DFT (PBEsol) run on RuIn₂ (No. 70) (remark: without LO-TO splitting) finished: highest zone-center phonon = 226 cm-1
DFT (PBEsol) run on Zn₂Pb₃Te₅ (No. 119) (remark: without LO-TO splitting) finished: highest zone-center phonon = 169 cm-1
HSE06 hybrid DFT run on MgIn₂GeN₄ (No. 121) (remark: without LO-TO splitting) finished: highest zone-center phonon = 713 cm-1
MACE-MPA-0+D3(BJ) (machine-learned potential) run on bismuth fluoride (No. 63) (remark: without LO-TO splitting) finished: highest zone-center phonon = 426 cm-1
r2SCAN meta-GGA run on CdZn3O4 (P-4m2), -1% uniaxial strain along [001] (remark: without LO-TO splitting) finished: highest zone-center phonon = 536 cm-1
r2SCAN+D3(BJ) run on K2SiH6 (P-3m1) (remark: without LO-TO splitting) finished: highest zone-center phonon = 1843 cm-1 [expt.: K2SiH6 (Fm-3m): highest zone-centre phonon 1739 cm⁻¹ (powder, Raman)]
PET-OMat-S (machine-learned potential) run on Heusler MnPd₂In, P = 2.5 GPa (remark: without LO-TO splitting) finished: highest zone-center phonon = 181 cm-1
HSE06 hybrid DFT run on NaCaLaF₆ (No. 143) (remark: without LO-TO splitting) finished: highest zone-center phonon = 404 cm-1
WC run on Au2HgSiS2Se2 (Fmm2) (remark: without LO-TO splitting) finished: highest zone-center phonon = 455 cm-1
HSE06 hybrid DFT run on FeAl (Pm-3m) (remark: without LO-TO splitting) finished: highest zone-center phonon = 336 cm-1
rVV10 run on ZrSnS₂Se₂ (No. 164) (remark: without LO-TO splitting) finished: highest zone-center phonon = 316 cm-1
DFT (PBEsol) run on SrAgZnGa (R3m) (remark: without LO-TO splitting) finished: highest zone-center phonon = 191 cm-1
r2SCAN+D3(BJ) run on CdBeSSe (P3m1) (remark: without LO-TO splitting) finished: highest zone-center phonon = 629 cm-1
DFT (PBEsol) run on Sn₅SSe₃Te (No. 160), +0.75% axial strain in the [0001] direction (remark: without LO-TO splitting) finished: highest zone-center phonon = 198 cm-1
SevenNet-l3i5 (machine-learned potential) run on Cd₃BAsO₃ (No. 194) (remark: without LO-TO splitting) finished: highest zone-center phonon = 1153 cm-1
DFT-LDA run on MgAg₂SiS₄ (No. 121), P = 1 GPa (remark: without LO-TO splitting) finished: highest zone-center phonon = 509 cm-1
r2SCAN meta-GGA run on Y2InBiO7 (Ama2) (remark: without LO-TO splitting) finished: highest zone-center phonon = 721 cm-1
HSE06 hybrid DFT run on MnRuAuAl (F-43m) (remark: without LO-TO splitting) finished: highest zone-center phonon = 265 cm-1
r2SCAN meta-GGA run on MgBeSn2P2As2 (P1), +3% biaxial strain in the (001) plane, other dimensions held (remark: without LO-TO splitting) finished: highest zone-center phonon = 463 cm-1
PET-OMat-S (machine-learned potential) run on GeTa3C3Sn (Amm2) (remark: without LO-TO splitting) finished: highest zone-center phonon = 617 cm-1
r2SCAN meta-GGA run on SrSn₄Se₅ (No. 71) (remark: without LO-TO splitting) finished: highest zone-center phonon = 179 cm-1
r2SCAN meta-GGA run on rhombohedral BiFeO3 (R3c), -1% uniaxial strain along [0001] (remark: without LO-TO splitting) finished: highest zone-center phonon = 631 cm-1 [expt.: unstrained BiFeO3 (R3c): highest zone-centre phonon 598.84 cm⁻¹ (E mode, highest Raman-active mode)]
DFT (PBEsol) run on BSiPN₄ (No. 146), biaxially strained by +3% in the (101̄0) plane (remark: without LO-TO splitting) finished: highest zone-center phonon = 1253 cm-1
r2SCAN meta-GGA run on indium disilicate (No. 12), -1.6% axial strain in the [010] direction (remark: without LO-TO splitting) finished: highest zone-center phonon = 1148 cm-1 [expt.: unstrained In2Si2O7 (C2/m): highest zone-centre phonon 1175 cm⁻¹ (infrared spectroscopy)]